Q: What does hybrid DFT (HSE06) give for rhombohedral potassium platinum uranium oxide (K₂PtU₃O₁₂) (R-3m)?
A: The calculated Eg^dir is 2.98 eV, the calculated Eg (with SOC) is 2.77 eV and the calculated min. direct gap (incl. SOC) is 2.77 eV.

Task: estimate the DFT (r2SCAN) result for orthorhombic Mg₂AlO₂(BO₃) (Pbam).
Answer: calculated Eg^dir 6.27 eV

Task: estimate the hybrid DFT (HSE06) result for CsYGe2Cl8 (P-1).
Answer: calculated Eg^dir 4.36 eV and calculated Eg (with SOC) 4.34 eV

Task: estimate the hybrid DFT (HSE06) result for tetragonal potassium silicide (KSi) (I4₁/acd).
Answer: calculated Eg^dir 1.96 eV and calculated Eg (with SOC) 1.76 eV

Q: What does hybrid DFT (HSE06) give for orthorhombic Cu₂GeSe₂S (Cmc2₁)?
A: The calculated Eg^dir is 0.97 eV, the calculated Eg (with SOC) is 0.94 eV and the calculated min. direct gap (incl. SOC) is 0.94 eV.

Task: estimate the hybrid DFT (HSE06) result for orthorhombic lithium calcium bromide (Li₂Ca₃Br₈) (Cmce).
Answer: calculated Eg^dir 5.80 eV and calculated Eg (with SOC) 5.72 eV

Task: estimate the hybrid DFT (HSE06) result for monoclinic KNpO₂(NO₃)₃ (C2/c).
Answer: calculated Eg^dir 3.61 eV

Q: What does hybrid DFT (HSE06) give for monoclinic potassium calcium magnesium bromide (K₂CaMgBr₆) (P2₁/c)?
A: The calculated Eg^dir is 5.68 eV, the calculated Eg (with SOC) is 5.51 eV and the calculated min. direct gap (incl. SOC) is 5.51 eV.

Task: estimate the hybrid DFT (HSE06) result for monoclinic Tl₂CeBr₂Cl₄ (C2/m).
Answer: calculated Eg^dir 2.57 eV, calculated Eg (with SOC) 2.38 eV and calculated min. direct gap (incl. SOC) 2.41 eV

Q: What does r²SCAN+rVV10 give for monoclinic C₈H₂₀N₆S₂ (Cc)?
A: The calculated Eg^dir is 3.67 eV.

Q: What does hybrid DFT (HSE06) give for monoclinic Cd₃(SeO₃)₂(SeO₄) (P2₁)?
A: The calculated Eg^dir is 5.00 eV and the calculated Eg (with SOC) is 4.97 eV.
When it is measured, the band gap is 4.39 eV (298 K, UV-vis diffuse reflectance).

Task: estimate the hybrid DFT (HSE06) result for monoclinic francium strontium niobium oxide (Fr₂SrNb₂O₇) (C2/m).
Answer: calculated Eg^dir 3.81 eV, calculated Eg (with SOC) 3.14 eV and calculated min. direct gap (incl. SOC) 3.73 eV

Q: What does hybrid DFT (HSE06) give for tetragonal NdHO (P4/nmm) (remark: 4f levels left out)?
A: The calculated Eg^dir is 3.47 eV.

Q: What does hybrid DFT (HSE06) give for trigonal TlVSbCl₆ (P312)?
A: The calculated Eg^dir is 3.06 eV and the calculated Eg (with SOC) is 2.74 eV.

Q: What does hybrid DFT (HSE06) give for SrOsO3 (C2/m)?
A: The calculated Eg^dir is 2.35 eV.

Task: estimate the DFT (r2SCAN) result for orthorhombic La₃O₄Br (Cmcm).
Answer: calculated Eg^dir 4.39 eV

Task: estimate the hybrid DFT (HSE06) result for Na2PuO4 (Pbam).
Answer: calculated Eg^dir 2.54 eV

Task: estimate the hybrid DFT (HSE06) result for tetragonal radium gadolinium iron oxide (RaGdFe₂O₅) (P4/mmm).
Answer: calculated Eg^dir 1.52 eV and calculated Eg (with SOC) 1.49 eV

Task: estimate the r²SCAN+rVV10 result for C7H12ClNO6 (P-1).
Answer: calculated Eg^dir 3.24 eV

Q: What does hybrid DFT (HSE06) give for monoclinic sodium yttrium neptunium oxide (Na₂YNpO₆) (P2₁/c)?
A: The calculated Eg^dir is 3.17 eV, the calculated Eg (with SOC) is 2.78 eV and the calculated min. direct gap (incl. SOC) is 2.84 eV.

Q: What does hybrid DFT (HSE06) give for trigonal cesium lithium gallium fluoride (Cs₂LiGaF₆) (P-3m1)?
A: The calculated Eg^dir is 8.81 eV and the calculated Eg (with SOC) is 8.81 eV.

Q: What does hybrid DFT (HSE06) give for tetragonal radium osmium oxide (Ra₃OsO₇) (P4/mbm)?
A: The calculated Eg^dir is 1.01 eV.

Q: What does r²SCAN+rVV10 give for Y4Se5S (C2/m)?
A: The calculated Eg^dir is 0.53 eV.

Task: estimate the hybrid DFT (HSE06) result for rhombohedral manganese tungsten oxide (Mn₃WO₆) (R-3).
Answer: calculated Eg^dir 2.86 eV and calculated Eg (with SOC) 2.63 eV

Q: What does GW (G₀W₀@r²SCAN) give for orthorhombic MgB₂C₂ (Cmce)?
A: The calculated Eg^dir is 2.07 eV, the quasiparticle weight at the valence band maximum is 0.77 and the Z(CBM) is 0.79.

Q: What does DFT (r2SCAN) give for AgZnF6 (P-31c)?
A: The calculated Eg^dir is 0.47 eV.

Task: estimate the DFT (r2SCAN) result for Ca2LaTaO6 (R-3).
Answer: calculated Eg^dir 4.54 eV and calculated Eg (with SOC) 4.29 eV

Q: What does hybrid DFT (HSE06) give for monoclinic barium strontium neptunium oxide (Ba₂SrNpO₆) (P2₁/c)?
A: The calculated Eg^dir is 4.37 eV.

Task: estimate the hybrid DFT (HSE06) result for orthorhombic francium cobalt aluminum fluoride (FrCoAlF₆) (Imma).
Answer: calculated Eg^dir 5.18 eV and calculated Eg (with SOC) 5.17 eV

Task: estimate the r²SCAN+rVV10 result for triclinic C₂₆H₁₆N₆ (P-1).
Answer: calculated Eg^dir 2.12 eV

Q: What does hybrid DFT (HSE06) give for rhombohedral cesium cerium cobalt bromide (CsCeCo₂Br₈) (R-3)?
A: The calculated Eg^dir is 3.64 eV.

Q: What does hybrid DFT (HSE06) give for Ba2Ag(PO4)2 (C2/m)?
A: The calculated Eg^dir is 2.29 eV.